HSE06 predicts that niobium(II) sulfide (#187) has an electronic density of states near the Fermi level (within about 0.4 eV) of 0.493 states/eV per atom.
r²SCAN+D3(BJ) predicts that W2TiMoS8 (#156) has an electronic density of states near the Fermi level (within about 0.4 eV) of 0.138 states/eV per atom.
MACE-MPA-0 (machine-learned potential) predicts that N(C)^0 in Ti4CrCN4 (#166) (40-atom cell, chemical potentials of the pure elements) has an E_f of -1.8 eV.
HSE06 predicts that the (10-10) surface of MgVN2 (R-3m) (6.7 Å film) has a valence band maximum below the vacuum level of 4.6 eV.
vdW-DF2 gives a (11-20)-oriented surface of Pb3Sn2STe4 (#160) (film 4.4 angstroms in thickness) a valence band maximum below the vacuum level of 5.0 eV.
r2SCAN gives In3Se2 (Fdd2) an electronic density of states near the Fermi level (within about 0.2 eV) of 0.172 states/eV per atom.
r2SCAN predicts that the (11-20) surface of Zr2Se (P63/mmc) (3.5 Å film) has a mean nearest-neighbour distance of 2.768 angstrom, a geometric slab thickness excluding atomic radii of 2.846 angstrom and a minimum interatomic distance of 2.768 angstrom.
HSE06 gives Sn(Bi) in a sheet of NiBi2F8 (1 out of 6) (remark: not the ground state; doubtful) a valence band maximum below the vacuum level of 7.1 eV.
r2SCAN predicts that the (100) surface of Ag2CuPS4 (I-4) (5.5 Å film) has a valence band maximum below the vacuum level of 5.6 eV.
PET-MAD-S 1.6 (machine-learned potential) predicts that Rb3KZnP2 (R3m) has a shear sound speed (polycrystalline) of 1.591 km s⁻¹ and an elastic Debye temperature θD of 158.9 K.
PBEsol gives KAgCl3 (#15) an average volume per atom of 28 Å³/atom.
DD-r²SCANH gives Va(Se)^0 (next to 3 Ba, 1 Ca and 2 Sr) in Ba2SrCaSe4 (#10) (cell size N_atoms = 32) (remark: doubtful: the k-mesh, or the interpolation on it, may be too coarse) a calculated maximum gap around the Fermi energy of 2.662 eV and a calculated energy separation between the highest filled and lowest empty states of 0.695 eV.
HSE06 gives SrCa2O3 (#164) a calculated lowest direct bandgap of 5.319 eV.
HSE06 predicts that scandium orthoniobate (#12) has a calculated lowest direct bandgap of 5.407 eV. In experiments on ScNbO4 (P2/c), the optical gap is 4.8 eV (from a fit with excitons, not a Tauc plot, at room temperature, by diffuse reflectance, on a powder).
PBEsol predicts that Cu(i)^0 in In2Al5Sb7 (#119) (28-atom cell, chemical potentials of the pure elements) has an E_f of 1.3 eV.
vdW-DF-cx+U predicts that Fe substituting for Mo in MgMoN2 (P63/mmc) (1 in 8) (remark: doubtful: the moment doesn't fit the electron count, so bands are partly filled on this k-mesh) has a total magnetic moment per cell of 2.6 μ_B and a maximum site-projected spin moment of 3.533 μ_B.
PET-OMat-S (machine-learned potential) predicts that Zr3Ni2PdAl3 (#189) has a bulk modulus K of 128 GPa.
vdW-DF3-opt1 gives a (100)-oriented surface of BaBiS2F (#129) (film 4.2 angstroms in thickness) a calculated band gap of 1.3 eV.
optB88-vdW gives a sheet of V2MoTe6 (C2/m) (1 layer) a workfunction of 4.9 eV.
PBEsol+U gives Ca(Mg) (site 2 of 2) in Mg6CdZnO8 (#65) (1 out of 12) a calculated maximum gap around the Fermi energy of 2.198 eV and a calculated energy separation between the highest filled and lowest empty states of 2.198 eV.
r2SCAN predicts that In(Hf) in Y2HfO5 (#15) (1 out of 4) has a lattice parameter along the a axis of 11.83 angstrom, a b lattice parameter of 5.508 angstrom, a unit cell dimension c of 7.649 angstrom, a mean distance between the dopant and its 6 nearest neighbours of 2.177 angstrom and a relative variation of the volume per atom of 0.735 %.
PBEsol predicts that a (100)-oriented surface of SrMg2PtGa (#107) (film 4.4 angstroms in thickness) has a surface energy of 0.9 J/m^2.
rVV10 gives a two-dimensional (2D) nanosheet of VPtSe3Te (#6) (N = 2 layers) an electronic density of states near the Fermi level (within about 0.2 eV) of 0.432 states/eV per atom, a spin polarization ratio near the Fermi energy of 68.99 % and a maximum site-projected spin moment of 1.096 μ_B.
r²SCAN-L gives H(i)^0 in Pt2B (#70) (cell size N_atoms = 24) an electronic density of states near the Fermi level (within about 0.4 eV) of 0.265 states/eV per atom.